DFT results

compound	symmetry	case	method	calculated Eg^dir [eV]	experiment
Cu1 Ga1 S1 Se1	Cc, no. 9	(0 1 0) surface, 11.5 Å slab	DFT-PBEsol	1.131	bulk Cu1 Ga1 S1 Se1 (I-42d): band gap = 2.08 eV (experimental value quoted from Samanta)
Bi2 S1 Se1 Te1	R3m, no. 160	-	HSE06@PBE	0.332	-
Al1 Cu3 In2 O6	C2/m, no. 12	-	DFT-PBE	1.198	-
ordered Hg₀.₅Zn₀.₅Te	R3m, no. 160	(112̄0) surface, 6.7 Å slab	hybrid DFT (HSE06)	1.826	-
LiYS2	R-3m	-	HSE06@PBE	4.020	-
rock-salt CaS	Fm-3m	(001) surface, 8.5 Å film	PW91	2.564	bulk CaS (Fm-3m): smallest direct gap = 5.3 eV
Cd2 Mg1 Te3	P3m1, no. 156	-	hybrid DFT (HSE06)	1.809	-
Ru1 Se1 Te1	Pmn2₁, no. 31	(1 0 0) surface, 9.8 Å slab	DFT (r2SCAN)	0.258	-